Formula, Space group, System, Method, Remark, Theoretical E_g [eV], experimental value
magnesium chromite (MgCr2O4), Cmcm, -, B3LYP, -, 4.11, MgCr2O4 (Fd-3m): band gap 2.98 eV (nanostructure)
zinc-blende aluminum phosphide, F-43m, -, HSE06+D3, -, 2.22, "band gap 2.45 eV (300 K, indirect absorption edge)"
cesium silver antimony chloride double perovskite, -, -, vdW-DF2, -, 1.51, -
huntite-type gadolinium iron borate, -, -, DFT (PBE), -, 1.03, -
zircon-type neodymium vanadate, -, -, r2SCAN0, 4f levels left out, 5.71, band gap 3.72 eV (optical absorption)
rock-salt sodium bromide, -, -, r2SCANh, -, 5.61, "band gap 7.5 eV (rock-salt, approximate)"
NaCl-type strontium telluride, -, -, HSE06+D3, -, 2.31, smallest direct gap 3.6 eV (optical spectroscopy)
NbF5, C2/m, -, LAK, -, 5.45, -
lanthanum vanadate (LaVO4), P2_1/c, -, r2SCAN meta-GGA, -, 3.88, "band gap 3.5 eV (monoclinic monazite, powder)"
Mg3Al2Si3O12, Ia-3d, -, HSEsol, -, 7.14, "band gap 8.7 eV (pyrope, 300 K, normal-incidence specular reflectance)"
B1 lanthanum phosphide, -, on the r2SCAN structure, B3LYP, -, 0.70, -
chalcopyrite copper aluminum disulfide, I-42d, -, r2SCAN0, -, 4.12, "band gap 3.5 eV (chalcopyrite, direct)"
wolframite indium tantalate, -, on the r2SCAN structure, G₀W₀@r2SCAN, -, 5.72, -
Ba2HgS5, Pnma, -, HSE06 hybrid DFT, -, 2.72, -
ZnS2, Pa-3, -, vdW-DF-cx, -, 1.37, band gap 2.7 eV
siderite (iron carbonate), R-3c, -, DFT (PBE), -, 0.36, -